LDA gives HfZr2TiO8 (space group Pmm2) a formation energy of -3.7 eV/atom.
PBEsol predicts that ZrGe2O (space group Cmmm) has a formation energy of -0.9 eV/atom.
vdW-DF-cx predicts that Cu2InAlO4 (space group C2/m) (remark: doubtful: it includes the strain energy of another functional's geometry) has a formation energy of -1.6 eV/atom.
SCAN gives A15 Mo3Ga (space group Pm-3n) (remark: doubtful: it includes the strain energy of another functional's geometry) a formation energy of -0.2 eV/atom. As measured, Mo3Ga (Pm-3n) has a formation enthalpy of -66.4 kJ/mol (powder, high-temperature direct synthesis calorimetry).
PBEsol gives CuCdInO3 (space group P3m1) a formation energy of -1.0 eV/atom.
r2SCAN+rVV10 predicts that TaWSe2Te2 (space group P-6m2) (remark: doubtful: it includes the strain energy of another functional's geometry) has a formation energy of -0.5 eV/atom.
SevenNet-l3i5 (machine-learned potential) gives CaHfO2S (space group P4/mmm) a formation energy of -2.7 eV/atom.
PBE predicts that FePt3B2 (space group Fmm2) has a formation energy of 0.0 eV/atom.
r2SCAN gives Mg4ZnS5 (space group C2/m) (remark: doubtful: it includes the strain energy of another functional's geometry) a formation energy of -1.5 eV/atom.
revTPSS gives LuIn2Si (space group P4/mmm) (remark: doubtful: it includes the strain energy of another functional's geometry) a formation energy of -0.3 eV/atom.
MACE-MPA-0+D3(BJ) (machine-learned potential) gives beta-Si3N4 (space group P63/m) (started as P63/m) a formation energy of -1.3 eV/atom. In the lab, it shows a formation enthalpy of -828 kJ/mol (powder, 298.15 K, fluorine combustion calorimetry).
PBEsol predicts that SiGeO4 (space group I4_1md) has a formation energy of -2.2 eV/atom.
r2SCAN gives a two-dimensional structure of ZrSnTe4 (remark: doubtful: it includes the strain energy of another functional's geometry) a formation energy of -0.5 eV/atom.
RPBE predicts that MoRuPt4Si6 (space group Pm) (remark: doubtful: it includes the strain energy of another functional's geometry) has a formation energy of -0.5 eV/atom.
PBE+D3(BJ) gives W3TaSe5Te3 (space group Pm) a formation energy of -0.4 eV/atom.
r2SCAN gives HfTa2Nb2N5 (space group I4mm) (remark: doubtful: it includes the strain energy of another functional's geometry) a formation energy of -1.3 eV/atom.
PBEsol gives Pb2SnTiO6 (space group I4mm) a formation energy of -1.9 eV/atom.
r2SCAN+D3(BJ) predicts that GeSSe (space group P3m1) has a formation energy of -0.3 eV/atom.
r2SCAN gives AlCl3 (space group P321) a formation energy of -1.5 eV/atom. In the lab, AlCl3 (C2/m) shows a formation enthalpy of -704.2 kJ/mol (298.15 K).
PBE predicts that GaBSb2 (space group C2/m) has a formation energy of 0.5 eV/atom.
PBEsol predicts that SrCd3O4 (space group R-3m) has a formation energy of -1.5 eV/atom.
LDA gives Al6N5P (space group Cm) (remark: doubtful: it includes the strain energy of another functional's geometry) a formation energy of -1.3 eV/atom.
SevenNet-l3i5 (machine-learned potential) gives BaSrZr2O6 (space group Amm2) (started as Amm2) a formation energy of -3.2 eV/atom.
PBEsol gives SrCaPt3O8 (space group R3m) (remark: doubtful: it includes the strain energy of another functional's geometry) a formation energy of -1.4 eV/atom.
SevenNet-0 (machine-learned potential) predicts that half-Heusler YNiBi has a formation energy of -0.7 eV/atom.
LDA gives Co4Al3Fe (space group P4/mmm) (remark: doubtful: it includes the strain energy of another functional's geometry) a formation energy of -0.5 eV/atom.
PET-MAD-S 1.6+D3(BJ) (machine-learned potential) predicts that Cs2Ca2Cl3Br3 (space group Pmm2) has a formation energy of -2.6 eV/atom.
r2SCAN gives SnSi2O6 (space group C222) a formation energy of -2.5 eV/atom.
PBE gives La2Ta2O9 (space group C2/m) a formation energy of -2.9 eV/atom.
SevenNet-l3i5 (machine-learned potential) gives Pb3Zr2HfO9 (space group Amm2) a formation energy of -2.5 eV/atom.
PBEsol gives HfSi2O6 (space group C222) a formation energy of -3.0 eV/atom.
r2SCAN gives HfSSe (space group P-3m1) (P-3m1 order with 12% unlike pairs) (remark: doubtful: it includes the strain energy of another functional's geometry) a formation energy of -1.7 eV/atom.